DFT results

Formula; Space group; Case; Theory; Remark; Result; measured
MoReS₄; P6̄m2, No. 187; -; LDA; doubtful: it includes the strain energy of another functional's geometry; energy of formation -0.78 eV/atom; -
rock salt rubidium bromide; -; -; optB88-vdW; -; volume 40.9 Å³/atom; volume = 40.65 Å³/atom (diffraction)
Mg₂TiHfO₆; R3, No. 146; -; PBEsol; -; "shear modulus (Hill average) 82.75 GPa; Young's modulus (Hill average) 212.3 GPa; elastic constant C11 315.1 GPa; elastic constant C12 142.9 GPa; elastic constant C13 85.35 GPa"; -
Sc₅InN₆; Cmmm, No. 65; (100)-plane biaxial strain: +1.5%, cell clamped out of plane; optB88-vdW; -; mean electron mass 0.29 m_e; -
CoPt₂Ni; Cmmm, No. 65; -; PBEsol; -; energy of formation -0.08 eV/atom; -
zinc-blende ZnSe; F-43m; -4.5% biaxial strain in the (001) plane; mBJ; -; calculated band gap 2.62 eV; unstrained ZnSe (F-43m): band gap = 2.82 eV
LaCo5; Cccm; -1.2% uniaxial strain along [010]; LDA; -; "lattice constant a 4.951 Å; lattice constant b 8.333 Å; lattice constant c 7.648 Å; density 9.126 g/cm³; mean distance to the nearest neighbour 2.413 Å; shortest distance from La to its first shell of neighbours 2.633 Å"; unstrained LaCo5 (P6/mmm): density = 8.03 g/cm³ (X-ray density)
diarsenic triselenide; -; atomically thin sheet, in-plane εxx = εyy = +1.6%; PBEsol; -; "energy relative to the unstrained cell 2.661 meV/atom; mean in-plane stress, positive in tension 0.550 N/m"; -
CuScCl₄; P2/m, No. 10; lattice fixed to that of CuInCl₄; HSEsol; -; calculated band gap 2.16 eV; -
TiSi₃O₈; P3m1, No. 156; +4.5% equibiaxial strain in (101̄0); PBEsol; -; "hole mass (harmonic mean over directions) 1.413 m_e; energy relative to the unstrained cell 43.65 meV/atom; mean in-plane stress, positive in tension 8.385 GPa"; -
ScHfMo₂Ga₂; Amm2, No. 38; uniaxial [010] strain of -1.5%; PBEsol; doubtful: the average over energy may be far from the value at the Fermi level itself, and can even change the other way; density of states within about 0.4 eV of the Fermi level 0.716 states/eV per atom; -
cuprite red copper oxide; -; pressure: 2 GPa; HSE06; -; calculated band gap 2.10 eV; Cu2O (cuprite, Pn-3m) at ambient pressure: band gap = 2.1 eV
TaNb₃C₂N₂; Pmm2, No. 25; +1% equibiaxial strain in (001); WC; -; density of states within about 0.2 eV of the Fermi level 0.564 states/eV per atom; -
PdNiCu₂Sn₄; P3̄m1, No. 164; -; PBE; -; density of states within about 0.2 eV of the Fermi level 0.372 states/eV per atom; -
Sc₂InAl₂N₅; I4/mmm, No. 139; uniaxial [001] strain of -1%; r²SCAN; -; calculated band gap 1.20 eV; -
ordered SnS₀.₅Se₀.₅; -; atomically thin sheet; PBE0@PBE; -; calculated smallest direct gap 1.966 eV; -
C₂Si; P3m1, No. 156; -2.4% equibiaxial strain in (0001); Tersoff (force field); -; "energy relative to the unstrained cell 324.3 meV/atom; mean in-plane stress, positive in tension -179.1 GPa"; -
palladium diphosphide; C2/c, No. 15; +1% equibiaxial strain in (001); PBEsol; without LO-TO splitting; top optical phonon 453 cm-1; -
ordered AlP₀.₇₅As₀.₂₅; Cm, No. 8; (001)-plane biaxial strain: +3.6%, cell clamped out of plane; PBE; without LO-TO splitting; top optical phonon 389 cm-1; -
TiW; Pm-3m; -; PET-OMat-S (machine-learned potential); -; energy relative to the P4/mmm structure -53.50 meV/atom; -
BaSrHf2O6; P4/mmm; -0.8% uniaxial strain along [100]; AM05; -; calculated smallest direct gap 3.763 eV; -
ordered GeSe₀.₇₅Te₀.₂₅; Pm, No. 6; -; HSE06@PBE; -; calculated band gap 1.02 eV; -
Sc₂Y₂AlN₅; I4mm, No. 107; -; PBE; doubtful: the gap is so narrow that the bands may be crossed or inverted; calculated band gap 0.12 eV; -
zinc(II) iodide; R3̄m, No. 166; -; rev-vdW-DF2; -; mean electron mass 0.37 m_e; -
TaMoTe₄; Pm, No. 6; -; vdW-DF-cx; without LO-TO splitting; top optical phonon 253 cm-1; -
ordered NiGe₀.₁₂₅Si₀.₈₇₅; Cm, No. 8; -; r²SCAN; -; volume 12.1 Å³/atom; -
Ruddlesden-Popper Sr2ZrO4; I4/mmm; -; MACE-MPA-0 (machine-learned potential); -; volume 15.9 Å³/atom; -
ordered Sn₀.₅Ge₀.₂₅Si₀.₂₅; Pm, No. 6; -; PBE; -; density of states within about 0.4 eV of the Fermi level 0.089 states/eV per atom; -
GeHf5N8; I-4; -; r²SCAN; -; volume 13.1 Å³/atom; -
Hf4AlN3; P63/mmc; -; PBE; -; density of states within about 0.4 eV of the Fermi level 0.243 states/eV per atom; -
Fe₂Pt₃Pd₃; P4mm, No. 99; +2.4% equibiaxial strain in (001); PBEsol; doubtful; energy relative to the unstrained cell 12.03 meV/atom; -
InGaO₃; R3̄, No. 148; -; BLYP; -; energy of formation -1.60 eV/atom; -